{"formula": "spinel LiTi2O4", "sg": "Fd-3m", "xc": "r²SCAN", "remark": "the magnetic order is undecided", "magnetization M [μB per atom]": 0.1}
{"formula": "Na₂NiPt₂Si₃", "sg": "P3m1", "xc": "r2SCAN+rVV10", "compression modulus [GPa]": 40}
{"formula": "ZrRu₄Ga₃", "sg": "R-3m", "xc": "r²SCAN", "compression modulus [GPa]": 215}
{"formula": "LaTi₃NbN₅", "sg": "Pmm2", "case": "(1 0 5) facet", "xc": "r²SCAN", "surface energy [J/m2]": 1.2}
{"formula": "PdHf7O16", "sg": "Cc", "xc": "r²SCAN", "modulus of elasticity in shear [GPa]": 96, "modulus of elasticity in tension [GPa]": 239}
{"formula": "Sr₁₆Co₇PtMo₈O₄₈", "sg": "P-1", "xc": "r2SCAN+U", "magnetization M [μB per atom]": 0.0}
{"formula": "Zr₃₅Te", "sg": "P-6m2", "xc": "r²SCAN", "modulus of elasticity in shear [GPa]": 36, "modulus of elasticity in tension [GPa]": 95}
{"formula": "PbPr₂PdO₇", "sg": "Imma", "case": "neutral vacancy on the O sublattice (VO), oxygen chemical potential at its upper limit", "xc": "r²SCAN", "formation energy [eV]": 1.8}
{"formula": "PbIn₁₆Se₇S₁₆", "sg": "C2", "xc": "HSE06", "cell volume per atom [Å3/atom]": 32}
{"formula": "Sc₂Zr₂N₃", "sg": "C2/m", "xc": "r²SCAN", "compression modulus [GPa]": 179}
{"formula": "BaInI₃", "sg": "Pnma", "xc": "r²SCAN", "formation energy from the elements [eV/atom]": -1.5}
{"formula": "Ba₂LaTaO₆", "sg": "P2₁/c", "xc": "HSE06", "calculated smallest direct gap [eV]": 5.21, "calculated SOC-corrected band gap [eV]": 5.10, "D_calc [g/cm^3]": 7.12, "ΔE vs. competing phases [meV/atom]": -14}
{"formula": "TiS2", "sg": "Pnma", "xc": "r2SCAN+rVV10", "cell volume per atom [Å3/atom]": 19, "measured": "TiS2 (C2/m): volume = 39.12 Å³/atom (diffraction)"}
{"formula": "Co₃Ni", "sg": "Pm-3m", "xc": "r²SCAN", "maximum on-site magnetic moment [μ_B]": 1.99, "magnetization [T]": 1.71, "magnitude of the spin polarization at the Fermi level [%]": 67, "ferromagnetic stabilization energy relative to the lowest competing magnetic order [meV per magnetic atom]": 172}
{"formula": "C54 TiSi₂", "xc": "r²SCAN", "elongation of the Wulff shape": 1.07, "Wulff shape flatness": 1.17, "percentage of total facet area from the dominant form in the equilibrium morphology [%]": 57, "mean surface energy of the equilibrium morphology [J/m2]": 1.75, "formation energy ΔEf for a 5 nm crystallite [eV/atom]": -0.329, "equilibrium morphology sphericity": 0.94}
{"formula": "Sc₂Ni₁₂P₇", "sg": "P-6", "xc": "r²SCAN", "compression modulus [GPa]": 195}
{"formula": "CaCl₂", "sg": "Pa-3", "case": "(1 1 0) facet", "xc": "r2SCAN+rVV10", "surface energy [J/m2]": 0.5}
{"formula": "Sc₂VTe₃", "sg": "P6₃/mcm", "xc": "r2SCAN+rVV10", "magnetization M [μB per atom]": 0.0}
{"formula": "CsAgHg2Si2Te6", "sg": "P-1", "xc": "PBEsol", "D_calc [g/cm^3]": 5.56, "ΔE vs. competing phases [meV/atom]": 32}
{"formula": "MgCdTe₂", "sg": "I-42d", "case": "H interstitial defect (Hᵢ)", "xc": "r²SCAN", "H binding energy (one added atom) [eV]": -1.90, "ΔV_rel(H_i) [Å³]": 1.4, "Δμ_tot of the cell upon incorporation of a single H atom [μ_B]": 1}
{"formula": "ZrSe5", "sg": "Cmcm", "xc": "rev-vdW-DF2", "D_calc [g/cm^3]": 5.13, "ΔE vs. competing phases [meV/atom]": 20, "Fermi-level density of states [per eV per atom]": 0.01}
{"formula": "Co₁₆MoO₄(TeO₆)₄(TeO₃)₃", "sg": "P1", "xc": "r2SCAN+U+rVV10", "modulus of elasticity in shear [GPa]": 29, "modulus of elasticity in tension [GPa]": 75}
{"formula": "ScMgFe₂Ir₄", "sg": "P4/mmm", "case": "(1 1 1) facet", "xc": "r²SCAN", "surface energy [J/m2]": 2.4}
{"formula": "MgAu₂SnO₄", "sg": "C2/c", "xc": "HSE06", "cell volume per atom [Å3/atom]": 13}